Calculated properties

CrFe3Zn2O8 in R-3m was studied in r2SCAN+U, where its incompressibility equals 188 GPa.

Within r2SCAN+rVV10, Cs6HfS4 in P63mc is found to have an E_f of -1.3 eV per atom.

KSb2Se4 in P-1 was studied in derived from AMSET without the carriers' screening of phonons (r2SCAN's bands fitted to HSE06's, with spin-orbit coupling), and from the phonons' Boltzmann equation (r2SCAN+rVV10), where its dimensionless figure of merit at 600 K, optimized over hole concentration, with the phonon thermal conductivity scaled from 300 K equals 0.59.

CaSiO3 in C2/c was studied in r²SCAN, where its mean atomic volume equals 12 Å³/atom. In the lab, CaSiO3 (P-1) shows a volume of 12.18 Å³/atom (diffraction).

Within r²SCAN, Au2Mg3Tm in P-62m is found to have a D_calc of 8.53 g/cc, a formation energy ΔEcp relative to the most competing phases of -17 meV per atom and a density of states at the Fermi level of 0.38 per eV per atom.

MnFeGa in Pnma was studied in r2SCAN+DMFT at 600 K with a fixed double counting, paramagnetic, with an assumed rate for phonons, where its DMFT resistivity at 600 K equals 176 micro-ohm cm and its DMFT Seebeck coefficient at 600 K equals -1.8 uV/K.

Within Boltzmann equation in r2SCAN, with Cd's mass set to 65.4, CdGa4As4S in R3m (temperature: 300, mass of: Cd, mass: 65.4) is found to have an orientation-averaged phonon thermal conductivity at room temperature from the Boltzmann transport equation using r²SCAN and a modified mass for one element of 19.95 W/(m K), a largest eigenvalue of κ_lat (r2SCAN, phonon BTE, T = 300 K, one element's mass altered) of 23.19 W/(m K), a κ_lat along the lowest-conductivity axis (T = 300 K, BTE, r²SCAN, mass of one atomic species changed) of 13.47 W/(m K), a lattice thermal conductivity anisotropy κ_max/κ_min at room temperature with one element's mass changed (BTE, r2SCAN) of 1.72, a direction-averaged κL at room temperature without isotope scattering (r2SCAN phonon BTE, modified atomic mass for one element) of 20.33 W/(m K) and a r²SCAN BTE mode-averaged phonon linewidth normalized by frequency at room temperature with mass substitution on one element of 0.83 %.

NbSe2Cl2 in P-1 was studied in r2SCAN+rVV10, where its incompressibility equals 30 GPa.

AlZn2Sc3 in Cmmm was studied in Meep, on r2SCAN+rVV10, where its image contrast of the mask's dense lines equals 91.7 % and its two-pitch best-focus delta of the mask equals 8.7 nm.

Within GGA-PBEsol, a (110) slab of NaB6 in Pm-3m is found to have a workfunction of 4.7 eV.

Within Boltzmann equation in r2SCAN, Zn2Si2SbAs3 in C2 is found to have an off-diagonal share of the lattice thermal conductivity at room temperature from r2SCAN Boltzmann transport of 0.41 %, a highest-to-lowest directional ratio of lattice thermal conductivity κl at room temperature obtained by solving the BTE with r2SCAN force constants of 1.10, a r2SCAN BTE phonon thermal conductivity κph in the direction of poorest heat conduction at room temperature of 15.81 W/(m K), a ⟨Γ/ω⟩ (phonon BTE, r2SCAN, 300 K) of 0.53 % and an isotropic average of the lattice thermal conductivity tensor at room temperature (Boltzmann transport, r2SCAN meta-GGA) of 16.52 W/(m K).

Ti2Pt3 in Cmcm was studied in Eliashberg theory (on r2SCAN's linear response, with PBEsol's spin-orbit correction), where its γ (r2SCAN, with SOC correction if any) equals 9.62 mJ/(mol K²), its anisotropic Eliashberg Tc with the r2SCAN functional (incl. SOC correction, if any) equals 0.6 K, its electron-phonon interaction constant λ equals 0.46, its superconducting transition temperature from isotropic Eliashberg theory equals 0.5 K, its clean-limit λL (r2SCAN, SOC-corrected where applicable) equals 74 nm and its ξ0 (clean limit, r2SCAN + any SOC correction) equals 668 nm.